[revPBE] layered LiVO₂: longitudinal velocity of sound = 7.24 km s⁻¹, transverse elastic wave velocity = 4.20 km s⁻¹, T_Debye = 657 K
[PBE+D3] half-Heusler ZrCoSb (F4̄3m, No. 216): longitudinal velocity of sound = 5.64 km s⁻¹, transverse elastic wave velocity = 3.23 km s⁻¹, T_Debye = 404 K; vs experimental value: longitudinal speed of sound = 5.488 km/s (half-Heusler, ceramic), transverse speed of sound = 3.192 km/s, Debye temperature = 392 K (polycrystal, from elastic constants, from speeds of sound)
[revPBE] RbBi2 (Fd-3m): longitudinal velocity of sound = 2.27 km s⁻¹, transverse elastic wave velocity = 1.09 km s⁻¹, T_Debye = 107 K; vs experimental value: Debye temperature = 127 K (single crystal, calorimetric, low-temperature specific heat)
[r²SCAN+D3] Ni: longitudinal velocity of sound = 6.36 km s⁻¹, transverse elastic wave velocity = 3.48 km s⁻¹, T_Debye = 524 K; vs experimental value: longitudinal speed of sound = 5700 m/s, or 5.7 km/s (293 K), transverse speed of sound = 2.96 km/s (293 K, isotropic solid), Debye temperature = 375 K (coarse-grained)